Computed values

## tetragonal Ca-Zr-Ti-Pt compound CaZrTiPt2 (I-4m2)
r2SCAN results
mass density: 8.735 g/cm3
average nearest-neighbor distance ⟨dNN⟩: 2.789 Å
a-axis lattice constant: 4.511 Å
length of lattice vector c: 10.64 Å
average Zr-site bond length (4 nearest neighbors): 2.629 Å

## tetragonal Ni-Pd-In compound NiPdIn4 (P4/mmm)
PBEsol results
cell volume per atom: 20 Å³ per atom

## trigonal Fe-Co-Ir compound Fe2CoIr6 (P-31m)
HSE06 results
net magnetic moment μ: 1.0 Bohr magnetons per atom

## rhombohedral Li2B (lithium boride) (R-3m), fixed Mg2B cell
r2SCAN results
phonon contribution to the basal-plane electrical resistivity at room temperature: 9.601 μΩ-cm
c-axis resistivity due to electron-phonon scattering at room temperature: 34.82 μΩ-cm
electron-phonon coupling strength λ: 0.432
mean free path of electrons at room temperature: 13.10 nm

## tetragonal CuAgCoBr4 (copper silver cobalt bromide) (I-4), uniaxially strained by +3% along [110], zero transverse strain
LDA+U results
largest single-site spin moment (m_max): 2.629 Bohr magnetons

## rhombohedral Mg2In3GaO8 (magnesium indium gallium oxide) (R-3m)
PBEsol results
low-frequency dielectric constant: 10

## LaNi2P2 (I4/mmm), at 6 GPa
HSE06 results
theoretical band-gap energy: 0.0 eV
measured: LaNi2P2 (I4/mmm) at ambient pressure: band gap = 0 eV (a metal, no gap)

## Mg4ZnSn (P4/mmm)
PET-OMAD-S (machine-learned potential) results
cell volume per atom: 24 Å³ per atom